Computed values

crystal	space group	system	functional	remark	result	experiment
MgCd4Se2Te3	I-4m2	-	hybrid DFT (HSE06)	-	formation energy -0.78 eV atom⁻¹	-
L11 PtCu	R-3m	-	MACE-MPA-0 (machine-learned potential)	-	formation energy -0.17 eV atom⁻¹	-
B3N2As	I-4m2	-2.4% uniaxial strain along [001]	PBEsol on HSE06 bands+SOC	-	300 K electron mobility averaged over x, y and z 579.4 cm² V⁻¹ s⁻¹; electron mobility along the stress direction at 300 K 128.4 cm² V⁻¹ s⁻¹; mean transverse electron mobility (⊥ to the loading axis, 300 K) 804.9 cm² V⁻¹ s⁻¹; hole mobility at 300 K averaged over x, y and z 261.9 cm² V⁻¹ s⁻¹; μh along the stress axis at 300 K 144.0 cm² V⁻¹ s⁻¹; 300 K mobility of holes averaged over directions perpendicular to the stress 320.8 cm² V⁻¹ s⁻¹	-
Fe2Ni2Tl	R-3m	-	DFT (PBEsol)	-	cell volume per atom 13.0 Å^3/atom	-
Cu2 Pd1 Sn2	P-6m2	-	r2SCAN+rVV10	-	near-Fermi-level density of states (DOS, window half-width ≈ 0.2 eV) 0.253 states/eV per atom	-
Y2Sc2AlN5	R3m	-	DFT (r2SCAN)	-	min. optical phonon freq. at Γ (imag. as negative) 103.3 cm^-1	-
Hg2 S3 Te2 Zn3	R3m	-	WC	-	theoretical E_gap 0.00 eV	-
Ni1 W2	Cmmm	on the lattice of W2Mo	hybrid DFT (HSE06)	-	theoretical E_gap 0.00 eV	-
Cl4 In2 Zn1	C2/m	-	DFT (r2SCAN)	doubtful: it includes the strain energy of another functional's geometry	formation energy -1.12 eV atom⁻¹	-
Sb3 Ti2 Zn1	P-4m2	-	DFT (r2SCAN)	-	formation energy -0.37 eV atom⁻¹	-
In1 Mg4 Pd3	P4/mmm	on the lattice of Mg4Ag3In	vdW-DF-C09	-	near-Fermi-level density of states (DOS, window half-width ≈ 0.2 eV) 0.369 states/eV per atom	-
Fe3Ge	Pm-3m	-3% uniaxial strain along [111], other dimensions held	BEEF-vdW	-	near-Fermi-level density of states (DOS, window half-width ≈ 0.2 eV) 0.762 states/eV per atom; average vF 2.546 10⁵ m/s; spin polarization near the Fermi level -50.99 %; largest local magnetic moment (spin contribution) 2.188 μB; axial stress under uniaxial loading (tensile positive) -10.19 GPa	unstrained Fe3Ge (Pm-3m): ordered moment = 2.2 μB (for Fe, by magnetisation measurements)
As4 Ca3 P2 Sr3	P-62m	on the lattice of Ba3Sr3As4P2	hybrid DFT (HSE06)	-	theoretical smallest valence-to-conduction band gap at the same k-point 1.193 eV	-
Co2 Ni1 Pt1 Si2	P-4m2	-	DFT (PBEsol)	-	cell volume per atom 12.7 Å^3/atom	-
BaNiO3	P63mc	+2.4% uniaxial strain along [1-100], other dimensions held	DFT (PBEsol)	doubtful: the cells may differ in a second way, such as a distortion that only some of them made, so their differences needn't come from the stated change	average distance from each atom to its closest neighbor 2.058 Å; shortest center-to-vertex distance in the O coordination polyhedron 1.872 Å; longest center-to-vertex distance in the O coordination polyhedron 1.872 Å	-
BaAs2P	C2/m	-	DFT (LDA)	-	cell volume per atom 25.2 Å^3/atom	-